Simulation summary

Formula & Symmetry & Case & Functional & Remark & Calculated energy band gap [eV] & observed \\
\hline
Nb2AsP & Imm2 & +1.5% uniaxial strain along [010] & DFT (PBE) & - & 0.0 & - \\
CsSrBr$_{3}$ & Pnma & - & r2SCAN meta-GGA & - & 5.0 & - \\
Li2PdP2O7 & Imma & +1.5% uniaxial strain along [100] & DFT (PBE) & - & 1.0 & - \\
HgZn$_{3}$S$_{3}$Se & P3m1 & - & PBE0@PBE & - & 1.7 & - \\
W3MoS8 & P-6m2 & -3% biaxial strain in the (0001) plane & r2SCAN meta-GGA & - & 1.0 & Mo0.25W0.75S2 (alloy, P63/mmc): band gap = 2.27 eV (1 layer, 300 K, scanning tunnelling spectroscopy) \\
TiTaNb$_{2}$N$_{4}$ & P4/mmm & at 3 GPa & DFT (PBE) & - & 0.0 & - \\
Cu$_{2}$O & R-3m & +2.4% uniaxial strain along [1-100], other dimensions held & DFT (PBEsol) & - & 1.1 & unstrained Cu2O (cuprite, Pn-3m): band gap = 2.1 eV \\
Pb$_{2}$SnHfO$_{6}$ & R3m & - & SCAN & - & 3.4 & - \\
Zn$_{6}$SSe$_{3}$Te$_{2}$ & P3m1 & at 3 GPa & optB88-vdW & - & 0.5 & - \\
Ca$_{2}$Cd$_{6}$SiGe & P4mm & -2.4% uniaxial strain along [001], other dimensions held & DFT (PBEsol) & - & 0.0 & - \\
SrHfO$_{3}$ & P6$_{3}$/mmc & on the lattice of SrTiO3 & HSE06 hybrid DFT & - & 4.9 & unstrained SrHfO3 (cubic perovskite, Pm-3m): band gap = 6.1 eV \\
HfMn$_{6}$Sn$_{6}$ & P6/mmm & - & r2SCAN meta-GGA & - & 0.0 & - \\
ZrTiCo$_{2}$Bi$_{2}$ & P-4m2 & - & HSE03 & - & 1.1 & - \\
zincblende SnC & - & - & DFT (PBE) & - & 0.6 & - \\
SrIn$_{2}$SbP & P6$_{3}$mc & +1% uniaxial strain along [0001] & PBE0@PBE & doubtful: the step to a band edge, which was taken from another method's bands, may not hold here & 0.5 & - \\
PbMgFeH$_{6}$ & F-43m & at 12 GPa & HSEsol & - & 1.9 & - \\